Simulation summary

We ran DFT-LDA on VPt3Se8 [P2/m] (remark: doubtful: it includes the strain energy of another functional's geometry) and found that its E$_{form}$ is -0.42 eV atom⁻¹.

When a two-dimensional (2D) nanosheet of WMo$_3$S$_{12}$ is calculated with DFT (PBE), the electronic DOS in a window of about ±0.2 eV centered on the Fermi energy is 0.349 states/eV per atom.

When Sr$_2$BN$_2$I [R-3m] is calculated with DFT (PBE), the lowest ω$_{opt}$(Γ) (< 0 if imaginary) is 51.09 cm⁻¹.

When TiNbCo$_4$ [F-43m] is calculated with DFT (PBE), the E$_{form}$ is -0.24 eV atom⁻¹.

We ran r2SCAN meta-GGA on a two-dimensional (2D) nanosheet of MnPS$_3$ (+1.5% biaxial strain in its plane) and found that its valence band maximum below the vacuum level is 5.82 eV.

We ran DFT (PBEsol) on K3Re2OBr10 [I4/mmm] (-1% uniaxial strain along [001]) and found that its a-axis lattice constant is 7.410 Å, its c is 17.50 Å, its crystal density is 4.509 g/cc, its average nearest-neighbor distance is 2.565 Å, its shortest O–neighbor distance in the first coordination shell is 1.834 Å and its maximum first-shell bond length around oxygen is 1.834 Å.

When ScIn$_3$O$_6$ [Cm] is calculated with DFT (PBE), the hole effective mass (harmonic mean over directions) is 2.323 m₀.

We ran CHGNet 0.3.0 (machine-learned potential) on a two-dimensional (2D) nanosheet of ZrTe$_2$ (-0.5% uniaxial strain along a shortest lattice vector) and found that its strain energy is 0.038 meV atom⁻¹ and its 2D uniaxial stress σ (positive in tension) is -0.057 N/m.

When In$_2$Ga$_2$PAs$_3$ [Pm] is calculated with PET-OMat-S (machine-learned potential), the E$_{form}$ is -0.27 eV atom⁻¹.

Experiment gives unstrained Sb2O3 (Pccn) a volume of 16.50 Å³/atom (diffraction). When valentinite (Sb$_2$O$_3$) (-0.5% biaxial strain in the (010) plane) is calculated with MACE-MPA-0 (machine-learned potential), the cell volume per atom is 18.7 Å³ per atom.

We ran DFT (PBE) on W$_2$MoSi$_6$ [C2/m] (-1.5% biaxial strain in the (001) plane) and found that its a-axis lattice constant is 8.378 Å, its lattice constant b is 3.177 Å, its c is 9.721 Å, its crystal density is 8.745 g/cc, its average nearest-neighbor distance is 2.583 Å and its shortest Mo–neighbor distance in the first coordination shell is 2.595 Å.

When InGa$_3$As$_2$Sb$_2$ [Pm] (-2% biaxial strain in the (001) plane) is calculated with DFT (PBEsol), the maximum first-shell bond length around antimony is 2.775 Å and the out-of-plane strain ε$_⊥$ for the (001) orientation is 1.329 %.

We ran r2SCAN meta-GGA on Sr$_2$IrVO$_6$ [I4/m] and found that its a-axis lattice constant is 5.486 Å, its c is 7.847 Å, its crystal density is 7.232 g/cc, its average nearest-neighbor distance is 2.043 Å, its shortest Ir–neighbor distance in the first coordination shell is 2.026 Å and its maximum first-shell bond length around iridium is 2.029 Å.

When LaAlNb2O8 [Cm] is calculated with MACE-MPA-0 (machine-learned potential) (remark: doubtful: it relaxed to a cell whose proportions differ from the given one's by over 8%), the lowest ω$_{opt}$(Γ) (< 0 if imaginary) is 68.10 cm⁻¹.

When Au (Fm-3m) is measured, the shear modulus is 27 GPa (polycrystal, pure, annealed), the Young's modulus is 78 GPa (fcc), the C11 is 189 GPa (fcc) and the C12 is 163.8 GPa (fcc, single crystal, 298 K, adiabatic). When Au is calculated with DFT (PBE), the electronic DOS in a window of about ±0.2 eV centered on the Fermi energy is 0.294 states/eV per atom, the ⟨v$_F$⟩ is 13.13 10⁵ m/s, the shear modulus (VRH average) is 20.81 GPa, the Young's modulus (Voigt–Reuss–Hill average) is 59.62 GPa, the c$_{11}$ is 163.3 GPa and the c$_{12}$ is 138.8 GPa.

We ran DFT (PBEsol) on 4H-GeC [P6$_3$mc] (started as P63mc) and found that its calculated band gap E$_g$ is 2.04 eV.